At the the Bethe-Salpeter equation (on r²SCAN's bands) level, Si₃O₄Br₂Cl₂ [I4₁] shows a lowest singlet exciton binding energy from the Bethe–Salpeter equation of 2.270 eV, an energy of the first bright exciton relative to the lowest singlet exciton of 0.000 meV, an energy of the first non-dark singlet exciton relative to the lowest singlet of 0.000 meV, a total oscillator strength of the first bright excitonic transition of 0.20 per nm³, a lowest bright exciton oscillator strength for optimally polarised light of 0.3 per nm³ and a singlet–triplet energy gap ΔEST of 586.2 meV.
At the r²SCAN level, Li3Mn2Fe3O8 [P1] shows a magnetisation with non-collinear order allowed of 0.09 T and an energy gain of the most stable spin configuration, collinear or otherwise, over ferromagnetic alignment of 359 meV per magnetic atom.
At the r²SCAN level, Li₂PdSi₂ [R-3m] shows a cell volume per atom of 15.7 Å^3/atom.
At the r²SCAN+rVV10 level, LiOH [Imm2] shows a cell volume per atom of 7.0 Å^3/atom. As measured, LiOH (P4/nmm) has a volume of 9.08 Å³/atom (diffraction).
According to r²SCAN, TiVMo [Pnma] has a total magnetic moment per atom of 0.00 Bohr magnetons per atom.
At the r²SCAN+rVV10 level, TcBr₃ [Fddd] shows a cell volume per atom of 26.1 Å^3/atom. Measurements on TcBr3 (Pmmn) find a volume of 26.39 Å³/atom (149 K, diffraction).
At the HSE level, LaSe₂ [P2₁/c] shows a computed direct band gap of 1.23 eV.
According to r²SCAN+U, SrNi₄O₈ [R-3m] has a cell volume per atom of 12.8 Å^3/atom.
At the r²SCAN level, VSiN₂ [R-3m] (NM calculation) shows a shear modulus of elasticity of 231 GPa and a modulus of elasticity in tension of 556 GPa.
At the r²SCAN level, LiEu₂Ge₃ [C2/m] shows a total magnetic moment per atom of 0.00 Bohr magnetons per atom.
According to GGA-PBE, MnCoP [F-43m] has a cell volume per atom of 12.8 Å^3/atom. When MnCoP (Pnma) is measured, the volume is 11.68 Å³/atom (diffraction).
According to GGA-PBE, Er₂Ir₅B₄ [Fmmm] has a cell volume per atom of 13.8 Å^3/atom.
At the r²SCAN+U level, Ca2FeReO6 [P21/c] shows a calculated density of 5.96 g/cm3 and a formation energy with respect to competing phases of -28 meV/atom.
According to r²SCAN+U, LiNi₂F₆ [Cmmm] (remark: the magnetic order is undecided) has a maximum on-site magnetic moment of 1.55 μ_B, a magnetisation μ0M of 0.25 T, a magnitude of the spin polarisation P at the Fermi energy of 100 % and a lowest energy among non-FM spin configurations, referenced to FM of -2 meV per magnetic atom.
At the r²SCAN level, UReB₃ [P6₃/mmc] shows a compression modulus of 253 GPa.
According to r²SCAN, Hf(AsO4)Cl [P4/nmm] has a calculated density of 5.00 g/cm3, a formation energy with respect to competing phases of 28 meV/atom and an E_coh of 5.38 eV/atom.